Simulation summary

Within hybrid DFT (HSE06), BeHgZn2Se4 in R3m (uniaxial [0001] strain of +3%, laterally clamped) is found to have a calculated band gap of 1.11 eV. Ni5AlAs in P4/mmm was studied in DFT (LDA), where its volume equals 11.4 Å³/atom. Within r2SCAN+D3(BJ), Ru2CuAl6 in C2/c is found to have a volume of 16.2 Å³/atom. C6H4BCl3N2S in C2/m was studied in PBEsol+D3(BJ) (remark: doubtful: it includes the strain energy of another functional's geometry), where its formation energy equals -0.27 eV/atom. Within PET-OMat-S (machine-learned potential), CdAlSbS in R3m is found to have a shear modulus (Hill average) of 22.10 GPa, a Young's modulus (Hill average) of 57.40 GPa, an elastic constant C11 of 80.78 GPa, an elastic constant C12 of 31.74 GPa, an elastic constant C13 of 27.27 GPa and an elastic constant C33 of 93.58 GPa. Within TPSS, RuB in P-6m2 (+1.6% uniaxial strain along [11-20], other dimensions held) is found to have a density of states within about 0.2 eV of the Fermi level of 0.294 states/eV per atom and a mean Fermi velocity of 6.345 10⁵ m/s. Cd7HgS7Se in R3m (uniaxially strained by -1% along [0001]) was studied in Stillinger-Weber (force field), where its volume equals 25.1 Å³/atom. Within SOGGA, phenanthrene (C14H10) (pressurized to 2 GPa) is found to have a hole mass (harmonic mean over directions) of 1.789 m_e. Cd2Sn2STe3 in P4/mmm was studied in PET-OMAD-S (machine-learned potential), where its lowest optical phonon at the zone centre (negative if imaginary) equals -92.67 cm⁻¹. CsScSe2 in Immm (pressurized to 8 GPa) was studied in DFT (r2SCAN), where its volume equals 28.7 Å³/atom. Within DFT (r2SCAN), Cs3Tl2GaO6 in C2/m ((010) in-plane biaxial strain of +0.75%) is found to have a volume of 17.2 Å³/atom. MnZnF4 in C2/c was studied in DFT (r2SCAN), where its transverse speed of sound in a polycrystal equals 2.278 km/s and its elastic Debye temperature equals 337.0 K. Within DFT-PBEsol, ordered PbS0.25Se0.75 in P4/mmm is found to have a volume of 27.7 Å³/atom. Within DFT-PBEsol, IrFe8 in I4/mmm (remark: doubtful) is found to have a magnetic moment of 0.04 μB/atom. In experiments on CoGa (Pm-3m), the volume is 11.92 Å³/atom (diffraction). Within AM05, B2 CoGa in Pm-3m is found to have a volume of 11.4 Å³/atom. Within M06-HF, SnSi3Sb4S4 in P1 is found to have a calculated band gap of 5.00 eV. Within hybrid DFT (HSE06), GaAl3P2As2 in Cmm2 is found to have a formation energy of -0.63 eV/atom. Within DFT-PBEsol, PdPtB in P2/m ((001) in-plane biaxial strain of +1.5%) is found to have a density of states within about 0.2 eV of the Fermi level of 0.286 states/eV per atom, an energy relative to the unstrained cell of 3.058 meV/atom and a mean in-plane stress, positive in tension of 2.257 GPa. When PbO2 (plattnerite, P42/mnm) is measured, the formation enthalpy is -277.4 kJ/mol (298.15 K). fluorite-type PbO2 was studied in hybrid DFT (HSE06) (remark: doubtful: it includes the strain energy of another functional's geometry), where its formation energy equals -0.63 eV/atom. Within PET-MAD-S 1.6 (machine-learned potential), Ca2Pt2Pd2P3 in I-4m2 is found to have a volume of 17.9 Å³/atom. Within PBEsol+DMFT, Ti3Al in P63/mmc (-1% biaxial strain in the (11-20) plane) is found to have a largest lasting moment of a d shell in the paramagnet of 0.166 μB, a largest instantaneous moment of a d shell of 1.671 μB and a mass enhancement of the quasiparticles of 1.217. As measured, K2MoOCl5 (Pnma) has a volume of 25.21 Å³/atom (diffraction). Within DFT-PBEsol, K2MoOCl5 in I4mm is found to have a volume of 25.1 Å³/atom. Within DFT (LDA), Ti2WAl2 in C2/m (pressurized to 15 GPa) is found to have a density of states within about 0.2 eV of the Fermi level of 0.661 states/eV per atom. BaZn2O3 in Cmmm was studied in PET-OMat-S (machine-learned potential), where its volume equals 16.5 Å³/atom.